[r2SCAN] ordered Hf0.25Ti0.75N [Pmmm]: density = 7.760 g/cm³, mean distance to the nearest neighbour = 2.132 Å, lattice constant a = 3.065 Å, lattice constant b = 4.320 Å, lattice constant c = 6.111 Å, mean distance from the Ti site to its 6 nearest neighbours = 2.158 Å
[DD-r2SCANH] Na2PbZnF6 [Fm-3m]: calculated smallest direct gap = 7.792 eV
[PBEsol] Heusler TiRu2Al [Fm-3m]: energy of formation = -0.74 eV per atom
[r2SCAN] InBi (indium monobismuthide) [P4/nmm], +0.8% isotropic strain within the (001) plane (remark: doubtful: it relaxed to a cell whose proportions differ from the given one's by over 8%; without LO-TO splitting): top optical phonon = 134 cm⁻¹
[r2SCAN] AgBiO2 [P21/m]: lowest optical phonon at the zone centre (negative if imaginary) = 56.60 cm⁻¹, mean electronic relative permittivity = 5.716, long-wavelength refractive index (mean over directions) = 2.391
[PET-OMat-S (machine-learned potential)] cooperite (platinous sulfide), -2.4% isotropic strain within the (110) plane (remark: without LO-TO splitting): top optical phonon = 468 cm⁻¹
[PBEsol+DMFT] TiMnAu4 [C2/m]: calculated band gap = 0.00 eV
[PET-OMat-S (machine-learned potential)] SrCaSc4O8 [F-43m], +1.5% biaxial strain in the (110) plane: lowest optical phonon at the zone centre (negative if imaginary) = 129.5 cm⁻¹
[HSE06] ordered Mg0.4Cd0.4Hg0.2Se0.2Te0.8 [Cm]: shortest distance from Mg to its first shell of neighbours = 2.576 Å, longest distance from Mg to its first shell of neighbours = 2.810 Å
[PBEsol] TlInBr3 [R3]: density = 5.253 g/cm³, mean distance to the nearest neighbour = 2.856 Å, lattice constant a = 7.847 Å, lattice constant c = 19.88 Å, mean distance from Br to its nearest neighbour = 2.702 Å
[N12] PbO2 [C2/m], at 12 GPa: volume = 11.7 Å³ per atom [lab value: PbO2 (P42/mnm) at ambient pressure: volume = 13.87 Å³/atom (diffraction)]
[vdW-DF2] TaNb2N3 [Amm2]: volume = 11.6 Å³ per atom
[BEEF-vdW] Ti4PN2S [P-6m2]: volume = 12.3 Å³ per atom
[Stillinger-Weber (force field)] HgCd5S3Se3 [P3m1]: bulk modulus = 58 GPa
[r2SCAN] fluorite-type SrCl2 [Fm-3m]: mean lattice thermal conductivity at 300 K = 2.908 W/(m K), mean lattice thermal conductivity at 300 K with a single isotope of each element = 2.931 W/(m K) [lab value: thermal conductivity = 2.11 W/(m K) (ceramic, 300 K, hot-pressed, impure, corrected for 3 vol% TiO2 opacifier)]
[rev-vdW-DF2] BaIr2As2 [I4/mmm]: elastic constant C33 = 101.8 GPa, elastic constant C44 = 25.81 GPa, Poisson's ratio (Hill average) = 0.306, longitudinal speed of sound in a polycrystal = 3.754 km/s, transverse speed of sound in a polycrystal = 1.984 km/s, elastic Debye temperature = 236.6 K [lab value: Debye temperature = 202 K (polycrystal, calorimetric, T³ term of the heat capacity)]